DFT results

Ag2CuIn4 (C2/m), (001) surface, 5.4 Å film
functional: DFT-LDA
remark: doubtful: it includes the strain energy of another functional's geometry
E_surf: 0.80 J/m^2

LiMoOsAl (F-43m, No. 216), (110)-oriented surface, 10.6 Å film
functional: HSEsol
density of states within about 0.2 eV of the Fermi energy: 0.426 states/eV per atom

HfSeHBr (R3m, No. 160)
functional: HSE06+D3(BJ)
CBM effective mass: 0.60 m_e

Sc3Si (Pnma, No. 62), (010)-oriented surface, 12.6 Å film
functional: hybrid DFT (HSE06)
theoretical bandgap energy: 0.00 eV

Ca2Mg3Ir (P63/mmc, No. 194), (10-10)-oriented surface, 5.1 Å film
functional: r2SCAN+D3(BJ)
E_surf: 0.88 J/m^2

SnGeTe3 (P-31m, No. 162)
functional: BEEF-vdW
elastic stiffness c33: 17.96 GPa
elastic stiffness c44: 4.75 GPa
Poisson's ratio (Voigt–Reuss–Hill average): 0.310

Y2LuScO6 (P21/c, No. 14)
functional: DFT (PBEsol)
cell volume per atom: 12.7 Å3/atom

Pt2B (Pnnm, No. 58), (010)-oriented surface, 11.2 Å film
functional: vdW-DF3-opt1
work function Φ: 5.34 eV

Te4O9 (R-3)
functional: DD-r2SCANH
theoretical largest energy gap near the Fermi level: 4.253 eV
theoretical energy gap between occupied and unoccupied states: 4.253 eV

TiRhCoSn (F-43m, No. 216)
functional: DFT (r2SCAN)
remark: not the ground state
bulk modulus B_0: 180 GPa

argutite (GeO2)
functional: r2SCAN0
theoretical largest energy gap near the Fermi level: 4.984 eV
theoretical energy gap between occupied and unoccupied states: 4.984 eV
measured: band gap = 4.68 eV (rutile, 10 K, optical absorption)

Ag2Cr2O7 (P-1, No. 2), molybdenum on the chromium site (site 1 of 2), 1 in 8
functional: DFT (PBEsol)
remark: doubtful: the cells may differ in a second way, such as a distortion that only some of them made, so their differences needn't come from the stated change
theoretical largest energy gap near the Fermi level: 1.200 eV
theoretical energy gap between occupied and unoccupied states: 1.200 eV

Na2HgSnSe4 (I-4, No. 82), gallium on the mercury site, 1 in 4
functional: TM
theoretical largest energy gap near the Fermi level: 1.242 eV
theoretical energy gap between occupied and unoccupied states: 0.000 eV

Cr3Si-type Mo3Pt
functional: PBEsol+DMFT
max. long-lived d moment (PM state): 0.141 Bohr magnetons
largest instantaneous d-shell moment m_inst: 1.778 Bohr magnetons

BaYb2NiO5 (Immm, No. 71), (100)-oriented surface, 3.7 Å film
functional: PBEsol+SOC
remark: 4f levels left out
electron affinity χ: 2.86 eV

L12-ordered CoPt3, titanium on the cobalt site, 11.1% Ti
functional: HISS
density of states within about 0.4 eV of the Fermi energy: 0.446 states/eV per atom
degree of spin polarisation around E_F: -2.50 %
M_tot per cell: 30.17 Bohr magnetons
largest single-site spin moment (m_max): 2.571 Bohr magnetons

Ti2AlSn (P4/mmm, No. 123), hafnium on the titanium site, 1 in 16
functional: r2SCAN+D3(BJ)
density of states within about 0.4 eV of the Fermi energy: 0.648 states/eV per atom

OsFeP2 (Pmc21, No. 26)
functional: DFT-LDA
remark: doubtful: it includes the strain energy of another functional's geometry
heat of formation: -0.56 eV atom⁻¹

theta-TaN, aluminum on the tantalum site, 1 in 18
functional: hybrid DFT (HSE06)
substitution energy: 3.29 eV

CoPtSi (F-43m), neutral Si-on-Pt antisite, 24-atom cell
functional: hybrid DFT (HSE06)
density of states within about 0.4 eV of the Fermi energy: 0.225 states/eV per atom

Zr8Si (I4/mmm, No. 139), (001)-oriented surface, 6.3 Å film
functional: DFT (PBEsol)
E_surf: 1.70 J/m^2

ordered InP0.75Sb0.25 (P1, No. 1)
functional: DFT (r2SCAN)
lattice constant a: 4.286 Å
b lattice parameter: 7.429 Å
c lattice constant: 7.433 Å

Au2Cu2Sn3Bi (P3m1, No. 156), (11-20)-oriented surface, 10.7 Å film
functional: hybrid DFT (HSE06)
remark: doubtful: it includes the strain energy of another functional's geometry
E_surf: 0.67 J/m^2

Mg4La5Ag (P4/mmm, No. 123), neutral magnesium-on-silver antisite defect, 40-atom cell, from the pure elements
functional: vdW-DF2
remark: doubtful: it includes the strain energy of another functional's geometry
formation energy E_f: 0.67 eV

Hg3ZnS2Se2 (Pmm2), neutral Zn vacancy, 32-atom cell
functional: DFT (r2SCAN)
average outward breathing displacement of the defect's nearest neighbours: -0.056 Å
maximum host-atom displacement: 0.235 Å

ordered LaP0.5As0.5 (R-3m, No. 166)
functional: HSEsol
theoretical bandgap energy: 0.00 eV

Al2S2Se (C2/m, No. 12)
functional: HSE12s
theoretical bandgap energy: 2.85 eV

ScCo2ZnGe2 (P-3m1)
functional: PBEsol+DMFT
theoretical bandgap energy: 0.00 eV

A15 Nb3Ge (Pm-3n, No. 223), sodium on the niobium site, 1 in 24
functional: r2SCAN+SOC
density of states within about 0.4 eV of the Fermi energy: 0.870 states/eV per atom

ZrCu5 (P6/mmm, No. 191)
functional: DFT (r2SCAN)
lattice constant a: 4.824 Å
c lattice constant: 4.063 Å

KBr3 (P-1, No. 2), (110)-oriented surface, 10.9 Å film
functional: DFT (PBEsol)
E_surf: 0.09 J/m^2

W2VSnS8 (Cm, No. 8), tantalum on the tungsten site (site 1 of 2), 1 in 4
functional: MACE-MPA-0 (machine-learned potential)
remark: doubtful: it includes the strain energy of another functional's geometry
substitution energy: -1.04 eV